With HSE06, we obtain for OsRuRh<sub>8</sub> [P2/m] an average volume per atom of 13.5 Å³/atom.
With SOGGA, we obtain for TiAl3-type Pd3In [I4/mmm] an average volume per atom of 15.5 Å³/atom.
When Zn2TiO4 (P4322) is measured, the volume is 10.81 Å³/atom (diffraction). With PBEsol, we obtain for tetragonal zinc orthotitanate an average volume per atom of 10.7 Å³/atom.
With r2SCAN, we obtain for Pb<sub>4</sub>S<sub>3</sub>Te [Amm2] an average volume per atom of 28.9 Å³/atom.
Calculations on CsRbNa<sub>2</sub>SeS [Pmm2] with r2SCAN yield an average volume per atom of 30.7 Å³/atom.
Calculations on LuBiO<sub>3</sub> [R3c] with r2SCAN yield an average volume per atom of 15.2 Å³/atom.
With PBEsol, we obtain for Ba<sub>4</sub>Sn<sub>3</sub>Ge<sub>9</sub> [Cm] (-0.8% [001] uniaxial strain) an average volume per atom of 25.1 Å³/atom.
Calculations on Cd5HgO6 [C2/m] (-0.8% biaxial strain in the (001) plane) with SevenNet-0 (machine-learned potential) yield an average volume per atom of 13.8 Å³/atom.